[DFT-r2SCAN] trigonal RaCd₂Sb₂ (#164): mean atomic volume = 34.1 Å³/atom
[vdW-DF-cx] tetragonal selenium (Se) (#139): mean atomic volume = 23.0 Å³/atom [observed: Se (P21/c): volume = 28.47 Å³/atom (173 K, diffraction)]
[DFT-r2SCAN] K2ZnSe2 (Immm): mean atomic volume = 28.3 Å³/atom
[PET-MAD-S 1.6 (machine-learned potential)] In3Al2GaSb6 (P31m): longitudinal sound speed in the polycrystalline material = 3.856 km s⁻¹, transverse acoustic velocity vT in polycrystalline form = 2.122 km s⁻¹, ΘD (elastic) = 221.5 K
[r2SCAN+rVV10] orthorhombic Y₂Sc₂AlN₅ (#71): mean atomic volume = 12.2 Å³/atom
[DFT (LDA)] tetragonal Cd₃SnSe₄ (#121), +2% uniaxial strain along [100]: E_strain = 0.592 meV/atom, uniaxial stress (tension positive) = 0.354 GPa
[r2SCAN+D3(BJ)] monoclinic BiSb₃Se₂Te₄ (#6): highest zone-center phonon frequency of the computed cell = 179.2 1/cm, mixing energy relative to Sb₂SeTe₂ and Bi₂SeTe₂ in the R3̄m structure = 1.875 meV/atom
[DFT (LDA)] tetragonal ZrSnO₄ (#109): calculated energy gap = 2.38 eV
[DFT-r2SCAN] orthorhombic TaRhIrAl (#47): transverse acoustic velocity vT in polycrystalline form = 2.457 km s⁻¹, ΘD (elastic) = 334.0 K
[DFT-PBEsol] 2H-YCuO₂: static k value = 10.9
[HSE06+BSE] Li2O (P42/mnm), -1.2% biaxial strain in the (110) plane: lowest direct exciton binding energy = 0.674 eV, excitation energy of the lowest-lying bright excitonic state = 4.612 eV, real part of the complex refractive index at 589 nm with excitonic effects = 1.847 [observed: unstrained Li2O (cubic, Fm-3m): refractive index = 1.644 (at 589 nm, 298 K)]
[DFT (LDA)] tetragonal AgInAt₄ (#82): lowest zone-centre optic mode frequency (negative when imaginary) = 22.04 1/cm